First-principles data

Calculations on tetragonal B1 W2 (I4/mcm) with PBEsol yield a unit cell dimension a of 5.536 angstrom, a c of 4.751 angstrom, a mass per unit volume of 17.27 g/cm³ and a ⟨d_NN⟩ of 2.374 angstrom. Experiment gives B1 W2 (I4/mcm) a = 5.564, c = 4.74 Å (tabulated value quoted from Samsonov et al.) and a density of 17.09 g/cm³ (tetragonal, theoretical density).
Calculations on rhombohedral As1 Sc1 Se1 Zn1 (R3m) with PBEsol yield a bulk modulus K of 57 GPa.